Computed values

crystal	symmetry	system	functional	remark	maximum zone-center phonon frequency (no LO-TO splitting) [1/cm]	experiment
Ta4C3Si	P63/mmc, no. 194	-	DFT-PBEsol	without LO-TO splitting	674	-
NiFe5	P-6m2, no. 187	-	MACE-MPA-0 (machine-learned potential)	not the ground state; without LO-TO splitting	204	-
Pd3As2Se2	C2/m, no. 12	-	MACE-MPA-0 (machine-learned potential)	without LO-TO splitting	213	-
Sr2AlSbO6	Fm-3m	+0.75% uniaxial strain along [110]	DFT-PBE	without LO-TO splitting	775	-
rutile TiO2	P42/mnm	+1% biaxial strain in the (001) plane, other dimensions held	r²SCAN+D3(BJ)	without LO-TO splitting	796	unstrained TiO2 (rutile, P42/mnm): highest zone-centre phonon 826 cm⁻¹ (B2g, highest Raman-active mode)
BaZnF4	Cmc21	-0.5% uniaxial strain along [100]	DFT-r2SCAN	without LO-TO splitting	482	-
InGaAs2	P3m1	+1.6% biaxial strain in the (0001) plane, other dimensions held	MACE-MPA-0 (machine-learned potential)	without LO-TO splitting	228	-
In2Te3	-	2D slab	PET-OMat-S (machine-learned potential)	without LO-TO splitting	150	-
NbW2CN2	P3m1	-	PET-OMat-S (machine-learned potential)	without LO-TO splitting	718	-
Ge3Si	P-4m2, no. 115	+1.5% shear strain between [100] and [001]	DFT-PBE	without LO-TO splitting	379	-
AuLaBaSi3	Amm2, no. 38	-	PET-MAD-S 1.6 (machine-learned potential)	without LO-TO splitting	436	-
cubic perovskite CsGeCl3	-	-	DFT-r2SCAN	without LO-TO splitting	120	CsGeCl3 (R3m): highest zone-centre phonon 237 cm⁻¹ (powder, unpolarised Raman)
HfSeO	-	2D slab, +2% biaxial strain in its plane	CHGNet 0.3.0+D3(BJ) (machine-learned potential)	without LO-TO splitting	362	-
FeNi2Co	I-4m2, no. 119	-	EAM (force field)	without LO-TO splitting	313	-
GeSe	-	sheet	DFT-PBEsol	without LO-TO splitting	238	-
VS2	-	2D slab	DFT-PBEsol	without LO-TO splitting	454	-
TaLuO4	P-4m2, no. 115	at 20 GPa	DFT-PBE	without LO-TO splitting	719	-
LaNaO2	R-3m, no. 166	-	DFT-PBEsol	without LO-TO splitting	416	-
AgMg14Sb	P-6m2, no. 187	-	SevenNet-l3i5 (machine-learned potential)	without LO-TO splitting	220	-
ScTiO3	R-3c	-	DFT-PBEsol	without LO-TO splitting	604	-
ZrCo2Si6	I4/mmm, no. 139	-	DFT-PBE	without LO-TO splitting	398	-
Ca4PBiO	I4mm, no. 107	-0.5% biaxial strain in the (100) plane	DFT-PBE	without LO-TO splitting	366	-
antifluorite Mg2Ge	Fm-3m, no. 225	-	vdW-DF2	without LO-TO splitting	269	-
Ga3In2P2As3	Cm, no. 8	-	MACE-MPA-0 (machine-learned potential)	without LO-TO splitting	328	-
PtSb	P63/mmc, no. 194	on the lattice of PtBi	DFT-r2SCAN	without LO-TO splitting	160	-
RbLuSe2	R-3m	+4.5% shear strain between [11-20] and [1-100]	revPBE+D3	without LO-TO splitting	177	-
YKF4	R-3m, no. 166	+3% shear strain between [0001] and [1-100]	DFT-PBE	without LO-TO splitting	437	-
Pb2Mo	I4/mmm, no. 139	-	MACE-MPA-0 (machine-learned potential)	without LO-TO splitting	137	-
Sc5N4P	R-3m, no. 166	-	MACE-MPA-0 (machine-learned potential)	without LO-TO splitting	591	-
Al5B2P7	Imm2	-	GFN1-xTB (tight binding)	without LO-TO splitting	565	-
Ge2SSe	-	2D slab, +2% uniaxial strain in its plane, at right angles to a shortest lattice vector	CHGNet 0.3.0 (machine-learned potential)	doubtful: it relaxed to a cell whose proportions differ from the given one's by over 8%; without LO-TO splitting	226	-
ZnNiTi6	Pm-3, no. 200	-	PET-OMat-S (machine-learned potential)	without LO-TO splitting	292	-